formula & symmetry & system & functional & remark & net spin moment [μB per atom] & expt. \\
\hline
TaFeB4 & P6/mmm & (11-20) surface, 6.2 Å film & r2SCAN meta-GGA & - & 0.35 & - \\
CuGaMn & - & film with its surfaces parallel to the (11$\bar{2}$0) planes, about 8 Å thick, with Ni for the outermost Cu & DFT (PBEsol) & - & 1.16 & - \\
EuGeLi$_{2}$S$_{4}$ & I$\bar{4}$2m & (100) face, 13.0 Å film & DFT (PBEsol) & - & 0.88 & - \\
Fe$_{2}$MnNi$_{2}$ & P4/mmm & (110) face, 3.5 Å film & DFT (PBEsol) & - & 2.21 & - \\
francium ruthenium fluoride (FrRuF$_6$) & R-3m, No. 166 & (11-20)-oriented surface, film thickness 4.1 Å & r2SCAN meta-GGA & - & 0.38 & - \\
I$_{6}$LiNaRe & P312 & - & rVV10 & not the ground state & 0.33 & - \\
Al$_{4}$Co$_{2}$Ni & R3m & (11$\bar{2}$0) face, 6.8 Å film & HSE06 hybrid DFT & - & 0.45 & - \\
AgSnMnTe3 & - & (001) film, about 9 Å thick (on the ordered crystal's own axes), with S for the outermost Te & r2SCAN meta-GGA & - & 0.67 & - \\
Pt2NiAg & - & (11-20) film, about 8 Å thick, with Cu for the outermost Ag & r2SCAN meta-GGA & - & 0.43 & - \\
Fe$_{2}$Ir$_{3}$Zn & P4/mmm & - & DFT-LDA & - & 0.58 & - \\
Co$_{2}$Pt & - & film with its surfaces parallel to the (110) planes, about 7 Å thick ({100} on the underlying cubic axes), with Ni for the outermost Co & DFT (PBEsol) & - & 0.94 & - \\
As$_{2}$BaFeRh & I$\bar{4}$m2 & (100) face, 6.0 Å film & r2SCAN meta-GGA & - & 0.48 & - \\
O$_{6}$RuSr$_{2}$Ti & Fm$\bar{3}$m & - & r2SCAN+D3(BJ)-ATM & - & 0.20 & - \\
Co$_{3}$FeNi$_{2}$ & C2/m & (110) face, 9.6 Å film & HSE12s & doubtful: the run may have ended in a false, metastable or unconverged electronic or spin state & 1.91 & - \\
Co$_{2}$Cu$_{3}$Ni & P3m1 & (11$\bar{2}$0) face, 7.4 Å film & vdW-DF-cx & - & 0.64 & - \\
Fe3PtNi3 & I4mm & (100) surface, 6.4 Å film & HSE06 hybrid DFT & - & 1.81 & - \\
GdCu & Pm-3m & (110) surface, 14.6 Å film & WC & - & 3.60 & - \\
alpha-CrO$_{4}$Sr$_{2}$ & - & (001) face, 12.6 Å film & DFT (PBEsol) & - & 0.28 & - \\
CoCr$_{3}$Te$_{8}$ & C2/m & 2D slab, 2 layers & rVV10 & - & 0.60 & - \\
HfMoO4 & I41/amd & (110) surface, 5.3 Å film & r2SCAN meta-GGA & doubtful: two programs disagree under PBEsol & 0.33 & - \\
YMn2Si & R3m & (11-20) surface, 7.7 Å film & r2SCAN meta-GGA & doubtful & 0.63 & - \\
D019 Co3Pt & P63/mmc & (0001) surface, 4.1 Å film & HSEsol & - & 1.71 & - \\
Co$_{3}$Mn$_{4}$Ni & Im$\bar{3}$m & - & AM05 & - & 2.13 & - \\
NaGdSe2 & R-3m & (11-20) surface, 4.1 Å film & HSE06 hybrid DFT & - & 1.75 & - \\
ClGdO$_{3}$Se & Pnma & (010) face, 7.0 Å film & HISS & - & 1.17 & - \\
Mn2Ag2AsS6 & C2/m & (110) surface, 5.1 Å film & r2SCAN meta-GGA & not the ground state & 0.64 & - \\
erbium thallium selenide (ErTlSe$_2$) & R-3m, No. 166 & (11-20)-oriented surface, film thickness 4.1 Å & EV93 & - & 0.75 & - \\
Co$_{8}$Si & I4/mmm & (110) face, 20.8 Å film & optPBE-vdW & - & 1.27 & - \\
Mn$_{3}$Sb$_{2}$ & R$\bar{3}$m & (10$\bar{1}$1) face, 4.5 Å film & r2SCAN meta-GGA & - & 2.34 & - \\
CuSb$_{2}$U & P4/nmm & (100) face, 8.6 Å film & DFT (PBEsol) & - & 0.57 & - \\
Rh2NiGe & Fm-3m & - & r2SCAN meta-GGA & - & 0.32 & saturation moment per atom 0.1425 μB (4.2 K, magnetization) \\
Pr2O2S & P-3m1 & - & DFT (PBEsol) & - & 0.80 & - \\